Computed values

LDA run on rock-salt TiC, +2% uniaxial strain parallel to [111] (remark: without LO-TO splitting) finished: ω_max(Γ) = 560 1/cm
PBEsol run on Ga2TeS5 (P1) finished: heat of formation = -0.38 eV/atom
HSE06 run on Ca2Se3 (I41md) finished: calculated bandgap energy = 0.86 eV
rVV10 run on CdI2-type HfSe2, shear strain of +1.5% between the [1-100] and [0001] directions (remark: without LO-TO splitting) finished: ω_max(Γ) = 206 1/cm
PBEsol run on TiRuNiAl (P4mm) (remark: without LO-TO splitting) finished: ω_max(Γ) = 411 1/cm
optB88-vdW run on SnSi5 (P3m1), +3% biaxial strain in the (0001) plane finished: strain-induced change in total energy = 20.45 meV atom⁻¹, mean in-plane stress σ∥ (positive = tensile) = 4.570 GPa
r²SCAN run on CsRb2AgF4 (Imm2) finished: cell volume per atom = 21.9 Å3/atom
r²SCAN+SOC run on ZrNb3N4 (I4/mmm) finished: heat of formation = -1.31 eV/atom
vdW-DF-C09 run on Pb4SSeTe2 (Pmm2) finished: cell volume per atom = 30.9 Å3/atom
PBEsol run on ZrPt2In (Pmmm) finished: heat of formation = -0.77 eV/atom
PBEsol run on CsLuRuH6 (F-43m) (remark: without LO-TO splitting) finished: ω_max(Γ) = 1734 1/cm
r²SCAN run on Cd3ZnSe3Te (Pm), -1.6% (010) biaxial strain finished: strain-induced change in total energy = 3.394 meV atom⁻¹, mean in-plane stress σ∥ (positive = tensile) = -1.163 GPa
HSE06 run on AlIn3GeO8 (Cm) finished: calculated minimum direct band gap = 3.175 eV
HSE06 run on La4In3Ga (R-3m) finished: cell volume per atom = 29.9 Å3/atom
r²SCAN run on Cs2AgBiCl6 double perovskite (Fm-3m), (001)-plane biaxial strain: -2.4%, cell clamped out of plane finished: lowest q = 0 optical phonon frequency ν_opt (minus sign if imaginary) = -28.31 1/cm, mean clamped-ion dielectric constant = 3.952, static refractive index n(0) averaged over directions = 1.988, optical anisotropy Δn (ne − no) = -0.030
HSE06 run on MgCdVO4 (Cm) finished: cell volume per atom = 12.2 Å3/atom
HSE06 run on FeSi-type RuSi (P213), +3% uniaxial strain parallel to [001] finished: calculated bandgap energy = 0.58 eV [experiment: unstrained RuSi (P213): band gap = 0.31 eV (activated resistivity)]
SevenNet-0+D3(BJ) (machine-learned potential) run on NaPdO6Br (P312) (remark: without LO-TO splitting) finished: ω_max(Γ) = 616 1/cm
MVS run on Li2WOF5 (Cm) finished: average DOS within approximately ±0.2 eV of the Fermi level = 0.592 states/eV per atom
B3PW91 run on ordered Mg0.2Zn0.8S (I-4), at the lattice parameters of MgZn4Se5 finished: calculated minimum direct band gap = 3.152 eV
PBEsol run on Cd2Mg2SeTe3 (R3m) (remark: doubtful) finished: mean clamped-ion dielectric constant = 6.888, κl,avg (300 K) = 4.429 W/mK, lattice contribution to the thermal conductivity normal to the c axis at 300 K = 4.867 W/mK, lattice thermal conductivity parallel to c (300 K) = 3.552 W/mK, isotopically pure lattice thermal conductivity κ_pure at 300 K, averaged over x, y and z = 4.523 W/mK, static refractive index n(0) averaged over directions = 2.624
PBEsol run on Cu4Hg2SiGeS8 (Pm), +0.5% uniaxial strain parallel to [100] (remark: without LO-TO splitting) finished: ω_max(Γ) = 493 1/cm
HSE06 run on InSnSb (P3m1) finished: heat of formation = 0.01 eV/atom
HSE06 run on rutile-type CaCl2 finished: unit-cell parameter a = 6.431 Å, length of lattice vector c = 4.192 Å, mass per unit volume = 2.126 g cm⁻³, average nearest-neighbor distance = 2.753 Å [experiment: CaCl2 (Pnnm): density = 2.15 g/cm³ (given as specific gravity)]